SevenNet-0 (machine-learned potential) run on In2Ga2P2AsSb (space group C2), 1 + 1 superlattice finished: mean atomic volume = 26.3 Å3/atom
r2SCAN run on ordered Co3Al0.5Ga0.5 (space group P4/mmm), 1/1 superlattice (remark: doubtful) finished: mean atomic volume = 11.5 Å3/atom
r2SCAN run on Cr2HfZrTa2C6 (space group Pmm2), 1/1 superlattice finished: near-Fermi-level density of states (DOS, window half-width ≈ 0.4 eV) = 0.275 states/eV per atom, spin polarisation of the electronic states near the Fermi level = 38.05 %, max. atomic spin moment m_s = 2.474 μ_B
PBEsol run on RhCo4 (space group I4/m) finished: magnetization M = 1.49 μ_B/atom
PBEsol run on FeN2 (space group Pnnm) finished: near-Fermi-level density of states (DOS, window half-width ≈ 0.4 eV) = 0.897 states/eV per atom
HSE06 run on hexagonal La2O3 (space group P-3m1) finished: calculated VBM–CBM gap = 5.28 eV; vs experiment: band gap 5.7 eV
AFQMC run on cubic CaZrO3 finished: mean atomic volume = 13.8 Å3/atom; vs experiment: volume 12.99 Å³/atom (diffraction)
PET-OMat-S (machine-learned potential) run on Ir2Ni4Al2C (space group P4/mmm) finished: E_form = -0.35 eV/atom
HSE06 run on Na2SrCaSb2 (space group P-4m2), 1/1 superlattice (remark: doubtful) finished: CBM effective mass = 0.56 m0
SevenNet-l3i5 (machine-learned potential) run on MnCuCo4Sn2 (space group P4/mmm), 1/1 superlattice finished: mean atomic volume = 13.3 Å3/atom
r2SCAN+D3(BJ) run on NaSrSb (space group F-43m) finished: direction-averaged hole mass m_h (harmonic mean) = 3.295 m0
PBEsol run on YSF (space group C2/m) finished: CBM effective mass = 0.76 m0
RPA@r2SCAN run on AuIn (space group P6_3/mmc) finished: E_form = -0.22 eV/atom; vs experiment: AuIn (phase not stated): formation enthalpy -10.8 kcal/mol (298.15 K)
r2SCAN run on LiNaTaNbSe6 (space group Cm), 1/1 superlattice finished: mean atomic volume = 34.4 Å3/atom
RPA@r2SCAN run on AuPO2 (space group Pm) finished: E_form = -1.13 eV/atom
SG4 run on Ni2AlSiGe2 (space group P1) finished: calculated VBM–CBM gap = 0.00 eV
PET-OMat-S (machine-learned potential) run on Sn3Ge3S2Se2Te2 (space group Pmm2), 1/1 superlattice finished: mean atomic volume = 27.0 Å3/atom
PBEsol+U run on CuIn2AsS2 (space group I-4m2) finished: calculated VBM–CBM gap = 0.00 eV
PBEsol run on AlSb (space group P42/mnm) finished: mean atomic volume = 30.6 Å3/atom; vs experiment: AlSb (F-43m): volume 28.86 Å³/atom (diffraction)
HSE06 run on La2CoNi (space group P-3m1), 1/1 superlattice finished: calculated VBM–CBM gap = 0.00 eV
TPSS run on CaFeRuNi3 (space group P6/mmm), 1/1 superlattice finished: near-Fermi-level density of states (DOS, window half-width ≈ 0.4 eV) = 1.131 states/eV per atom, spin polarisation of the electronic states near the Fermi level = -36.58 %, max. atomic spin moment m_s = 2.806 μ_B
PBEsol run on Co2LiGe (space group Fm-3m) finished: E_form = -0.26 eV/atom
r2SCAN run on La2Co2NiPt (space group Pmma), 1/1 superlattice finished: calculated VBM–CBM gap = 0.00 eV
HSE12s run on AlB2 (space group P6/mmm) finished: near-Fermi-level density of states (DOS, window half-width ≈ 0.4 eV) = 0.108 states/eV per atom
PET-MAD-S 1.6 (machine-learned potential) run on BiSbTe2Se2 (space group C2/m), 2/2 superlattice finished: E_form = -0.24 eV/atom
PBEsol+DMFT run on LaCoNi (space group Imma) finished: calculated VBM–CBM gap = 0.00 eV
r2SCAN run on TaMnNi2 (space group I4/mmm) finished: near-Fermi-level density of states (DOS, window half-width ≈ 0.4 eV) = 0.637 states/eV per atom, spin polarisation of the electronic states near the Fermi level = -47.77 %, max. atomic spin moment m_s = 2.904 μ_B
PBEsol run on TiRu3Al2 (space group Cmmm) finished: mean atomic volume = 13.5 Å3/atom
PBEsol run on VPdIr2Pt2 (space group Cm), 2/2 superlattice finished: E_form = -0.22 eV/atom
r2SCAN run on BaLaCuS3 (space group P21/m) finished: mean atomic volume = 26.4 Å3/atom
SCAN run on MnCo2 (space group Fmmm) finished: near-Fermi-level density of states (DOS, window half-width ≈ 0.4 eV) = 0.764 states/eV per atom, spin polarisation of the electronic states near the Fermi level = -19.21 %, max. atomic spin moment m_s = 2.802 μ_B
HSE03 run on MnCoN2 (space group P-4m2), 1/1 superlattice finished: near-Fermi-level density of states (DOS, window half-width ≈ 0.4 eV) = 0.377 states/eV per atom